Computed values

r²SCAN run on B6 Os2 Ta1 in Cmcm, orthorhombic, spin-paired calculation finished: energy of formation = -0.37 eV per atom
GGA-PBE run on F6 Ni1 Pb1 in R-3, rhombohedral finished: energy of formation = -1.85 eV per atom
r2SCAN+rVV10 run on Si1 Ta4 Te4 in I4/mmm, tetragonal finished: energy of formation = -0.54 eV per atom
r2SCAN+rVV10 run on sodium hydroxide in Cmcm, orthorhombic finished: energy of formation = -1.47 eV per atom [measured: formation enthalpy = -425.8 kJ/mol (powder, 298.15 K, solution calorimetry in water)]
r²SCAN run on Cr1 Rh1 Ta2 in Fm-3m, cubic finished: energy of formation = -0.17 eV per atom
r2SCAN+D4 run on Bi1 Br1 Cl2 in Pnma, orthorhombic finished: energy of formation = -1.05 eV per atom
r2SCAN+rVV10 run on Cl7 Cu1 Mo2 in P21/m, monoclinic finished: energy of formation = -1.10 eV per atom
r²SCAN run on RaSrZrO4 in C2/m finished: energy of formation = -3.30 eV per atom
r2SCAN+rVV10 run on Ac3 Sb1 Se2 in P63/mmc, hexagonal finished: energy of formation = -1.93 eV per atom
r²SCAN run on As1 V2 in Pmmn, orthorhombic, spin-paired calculation finished: energy of formation = -0.52 eV per atom
r2SCAN+U+rVV10 run on manganese metasilicate clinopyroxene finished: energy of formation = -2.69 eV per atom [measured: MnSiO3 (P-1): formation enthalpy = -302 kcal/mol, or -2.62 eV/atom (298 K)]
r2SCAN+rVV10 run on Ge1 Pd1 S3 in C2/m, monoclinic finished: energy of formation = -0.43 eV per atom
r²SCAN run on Cs2 In3 in I4/mmm, tetragonal finished: energy of formation = -0.31 eV per atom
r²SCAN run on B4 Ir3 Zr1 in P63/m, hexagonal finished: energy of formation = -0.57 eV per atom
GGA-PBE run on Cr4SiB4 in P42/mmc, no spin finished: energy of formation = -0.46 eV per atom
r2SCAN+rVV10 run on HfOSe in R-3m finished: energy of formation = -2.63 eV per atom